Calculated properties

We ran HSE on AlRh (space group Cmmm) and found that its average volume per atom is 13 A^3/atom.
When tetragonal Ta2Hf5 (space group I4/mmm) is calculated with optB88-vdW, the average volume per atom is 21 A^3/atom.
We ran PET-OMat-S (machine-learned potential) on hexagonal Hf2ZnN (space group P63/mmc) (at a pressure of 1.5 GPa) and found that its average volume per atom is 16 A^3/atom.
When cubic Sn3As4 (space group P-43m) is calculated with r²SCAN, the average volume per atom is 28 A^3/atom.
Experimentally, unstrained Ba2As (I4/mmm) has a volume of 38.07 Å³/atom (diffraction). We ran r²SCAN on tetragonal Ba2As (space group I4/mmm) (biaxial ε∥ = -1.5%, (100) plane) and found that its average volume per atom is 37 A^3/atom.
We ran HSE on Sr2MgTeO6 (space group C2/m) and found that its average volume per atom is 12 A^3/atom.
When KCaCO3F (P-6m2) is measured, the volume is 14.34 Å³/atom (295 K, diffraction). When hexagonal KCaCO3F (space group P-6m2) is calculated with HSE, the average volume per atom is 15 A^3/atom.
When monoclinic Ta2Nb3W (space group Cm) is calculated with PET-MAD-S 1.6 (machine-learned potential), the average volume per atom is 18 A^3/atom.
We ran PET-OMAD-S (machine-learned potential) on MgPb3SnS5 (space group R3m) and found that its average volume per atom is 24 A^3/atom.
Experimentally, AgGaS2 (I-42d) has a volume of 21.30 Å³/atom (diffraction). When chalcopyrite AgGaS2 is calculated with PET-OMat-S (machine-learned potential), the average volume per atom is 22 A^3/atom.
When rhombohedral Al2W5 (space group R-3m) is calculated with HSE, the average volume per atom is 16 A^3/atom.
We ran r2SCAN+D3(BJ) on monoclinic Fr2Ga2As2O (space group C2/m) and found that its average volume per atom is 27 A^3/atom.